formula	symmetry	case	measured	theory	remark	result
monoclinic Ca2Pt6Ge	C2/m, No. 12	-	-	r²SCAN	-	product of bulk resistivity and electron mean free path 21.3 10⁻¹⁶ Ω m²; best-axis resistivity scaling figure of merit ρ0 × λ 16.4 10⁻¹⁶ Ω m²; ρ × λ (worst-case axis) 33.0 10⁻¹⁶ Ω m²; signed spin polarisation of the current (majority +, minority −) 0.00 %
Rb3(CO3)F	R-3c	-	-	HSE06	-	calculated minimum vertical gap between the valence and conduction bands 5.39 eV
monoclinic AgGaTeS	Cc, No. 9	-	-	r2SCAN+rVV10	-	crystal density 5.53 g/cm³; energy relative to the most stable decomposition products 27 meV atom⁻¹; atomisation energy per atom 3.38 eV/atom
Fe2WO6	Pbcn	neutral W vacancy, W-rich	-	r2SCAN+U	-	ΔEf 14.01 eV
triclinic KSr2Si3O8(OH)	P-1, No. 2	-	-	r²SCAN	-	magnetization M 0.00 μ_B/atom
tetragonal Y2GeO2	I4/mmm, No. 139	-	-	r²SCAN	-	volume 18.9 Å³/atom
tetragonal SrAcCrO4	I4mm, No. 107	-	-	HSE06	-	calculated minimum vertical gap between the valence and conduction bands 4.01 eV; calculated fundamental gap including spin–orbit effects 3.87 eV
tetragonal AgCuCdSiS4	I-4, No. 82	neutral S monovacancy (V_{S}), in the sulfur-rich limit	-	r²SCAN	-	ΔEf 2.54 eV
NbRe	Cmmm	-	-	r²SCAN	-	rigidity modulus 127 GPa; E 330 GPa
triclinic Cu7MnCr8O32	P-1, No. 2	-	-	r2SCANh	-	crystal density 4.21 g/cm³; energy relative to the most stable decomposition products 25 meV atom⁻¹
NaErTi2O6	Pmc21	-	-	r²SCAN	4f moments left out	magnetization M 0.00 μ_B/atom
tetragonal La2MoO6	I4_1/acd, No. 142	-	La2MoO6 (I-42m): volume = 14.85 Å³/atom (diffraction)	r2SCAN+U	-	volume 15.0 Å³/atom
tetragonal CaZnF4	I4_1/a, No. 88	-	volume = 13.00 Å³/atom (diffraction)	r²SCAN	-	volume 12.7 Å³/atom
chalcopyrite zinc germanium arsenide	-	-	volume = 22.40 Å³/atom (diffraction)	HSE06	-	volume 22.8 Å³/atom
Ru3Ir	P63/mmc	(0001) surface	-	RPBE	-	RPBE E_ads(H2O, molecular) -0.18 eV
tetragonal AuZn4	I4/m, No. 87	-	-	r²SCAN	-	volume 14.6 Å³/atom
Al2BiAs	I-42d	-	-	r2SCAN+rVV10	-	bulk modulus B 60 GPa
orthorhombic barium selenate (BaSeO4)	Pnma, No. 62	gap: HSE06, wavelength: 589, thickness: 500	-	r2SCAN+rVV10 with independent particles and HSE06's gap, where absorption reaches 1 per μm	0.56 eV above the gap	optical absorption edge taken at α = 1 μm⁻¹ 6.76 eV
rhombohedral AgAsSe2	R-3m, No. 166	-	AgAsSe2 (rocksalt (B1), Fm-3m): band gap = 0.9 eV	r2SCANh	-	calculated minimum vertical gap between the valence and conduction bands 1.27 eV; crystal density 6.62 g/cm³; energy relative to the most stable decomposition products 98 meV atom⁻¹
hexagonal CoRu3	P6_3/mmc, No. 194	-	-	r²SCAN	-	volume 12.8 Å³/atom
paramelaconite (Cu4O3)	-	(101) facet	-	r²SCAN	may be polar	surface energy per unit area 0.93 J m⁻²
orthorhombic Ca3CdO4	Cmmm, No. 65	-	-	HSE06	-	calculated minimum vertical gap between the valence and conduction bands 4.49 eV
rhombohedral Y2Co3Si	R-3m, No. 166	-	-	GGA-PBEsol	-	enthalpy of formation -0.47 eV/atom
triclinic Y16Bi15MnO48	P1, No. 1	-	-	r²SCAN	with spin-orbit coupling	energy relative to the most stable decomposition products 96 meV atom⁻¹